| crystal | symmetry | case | functional | remark | volume [Å³/atom] | experimental value |
|---|---|---|---|---|---|---|
| ZnS | P63mc | +1.6% biaxial strain in the (11-20) plane | PET-OMAD-S (machine-learned potential) | - | 19.6 | unstrained ZnS (16-layer polytype, P63mc): volume = 19.78 Å³/atom (diffraction) |
| ordered MoSe$_{0.25}$S$_{1.75}$ | Cm, #8 | biaxial ε$_∥$ = +1.5%, (001) plane | GFN1-xTB (tight binding) | doubtful: it relaxed to a cell whose proportions differ from the given one's by over 8% | 18.5 | - |
| ordered Sn$_{0.5}$Ge$_{0.5}$ | F$\bar{4}$3m, #216 | biaxial ε$_∥$ = -1%, (110) plane | DFT (LDA) | - | 27.8 | - |
| Ti$_4$VCN$_4$ | R3m, #160 | biaxial ε$_∥$ = -0.75%, (0001) plane | SevenNet-l3i5 (machine-learned potential) | - | 9.5 | - |
| 1T-SnSe2 | P-3m1 | - | DFT (LDA) | - | 24.5 | volume = 25.74 Å³/atom (diffraction) |
| InNbP$_2$I$_2$ | P2/m, #10 | - | vdW-DF-C09 | - | 26.3 | - |
| cubic ScN | - | - | DFT-r2SCAN | - | 11.5 | volume = 10.94 Å³/atom (diffraction) |
| LaYGa2O6 | P4/mmm | at 6 GPa | DFT-PBEsol | - | 10.9 | - |
| D022 NbAl$_3$ | - | - | PET-MAD-S 1.6 (machine-learned potential) | - | 15.8 | - |
| AuAg | P4/mmm, #123 | - | EAM (force field) | - | 16.8 | - |
| K2TaCl6 | Fm-3m | +1% uniaxial strain along [110] | DFT-PBEsol | - | 25.8 | unstrained K2TaCl6 (Fm-3m): volume = 27.72 Å³/atom (293 K, diffraction) |
| CdSiAsCl | P3m1, #156 | - | rev-vdW-DF2 | - | 25.6 | - |
| CsAlF$_4$ | I$\bar{4}$m2, #119 | - | DFT-PBEsol | - | 19.1 | CsAlF4 (P-62m): volume = 16.12 Å³/atom (diffraction) |
| La$_2$ScGaO$_6$ | P4/mmm, #123 | - | DFT-PBE | - | 12.8 | - |
| W2GeSi3 | Cmmm | - | DFT-PBEsol | - | 13.7 | - |
| InGaNSb | Pmc2$_1$, #26 | -1% strain applied along the [001] axis | DFT (LDA) | - | 20.6 | - |
| ordered Cd$_{0.5}$Hg$_{0.5}$S | P3m1, #156 | biaxial ε$_∥$ = -1.2%, (10$\bar{1}$0) plane | PET-OMAD-S (machine-learned potential) | - | 24.8 | - |
| InGaAlSb$_3$ | P3m1, #156 | - | PET-MAD-S 1.6+D3(BJ) (machine-learned potential) | - | 30.6 | - |
| Al2PAs | P3m1 | -4.5% biaxial strain in the (11-20) plane | SevenNet-0 (machine-learned potential) | - | 21.1 | - |
| NaHgSb | P6$_3$/mmc, #194 | - | PET-MAD-S 1.6+D3(BJ) (machine-learned potential) | - | 28.6 | - |
| ordered Cd$_{0.25}$Zn$_{0.75}$S$_{0.625}$Se$_{0.375}$ | P3m1, #156 | - | Stillinger-Weber (force field) | - | 22.0 | - |
| Sr2NbRuO6 | I4/m | - | DFT-r2SCAN | - | 12.6 | - |
| cubic Laves phase YAl$_2$ | - | - | DFT-PBE | - | 20.3 | - |
| Fe$_3$C | Pnma, #62 | biaxial ε$_∥$ = -0.75%, (100) plane | MACE-MPA-0 (machine-learned potential) | - | 9.4 | unstrained Fe3C (Pnma): volume = 9.70 Å³/atom (320 K, diffraction) |